| Crystal | Symmetry | observed | Method | Volume [Å³ per atom] |
|---|---|---|---|---|
| LiAg3Ta12O32 | P222 | - | DFT-HSE06 | 11.0 |
| InO (indium oxide) | I4/mmm | - | DFT-HSE06 | 18.2 |
| Zr3O4Te2 | I4/mmm | - | DFT-r2SCAN | 17.4 |
| monoclinic Ga2O3 | - | volume 10.44 Å³/atom (273 K, diffraction) | DFT-HSE06 | 10.5 |
| YNi2Ga | Pnma | - | r2SCAN+rVV10 | 15.7 |
| Lu7ScTa8O32 (lutetium scandium tantalum oxide) | C2 | - | r2SCANh | 12.1 |
| Bi2MnScO6 (bismuth manganese scandium oxide) | C2/c | - | DFT-r2SCAN | 13.0 |
| Cu4SnP10 | R3m | - | DFT-r2SCAN | 18.1 |
| HgNO3 | P21 | volume 15.12 Å³/atom (diffraction) | DFT-r2SCAN | 15.4 |
| Ba24W7TeO48 | Fm-3m | - | DFT-HSE06 | 17.2 |
| rhombohedral PbZrO3 | R3m | PbZrO3 (Pbam): volume 14.25 Å³/atom (300 K, diffraction) | DFT-r2SCAN | 14.7 |
| Sr3GeS4 | Pmn21 | - | r2SCAN+rVV10 | 26.3 |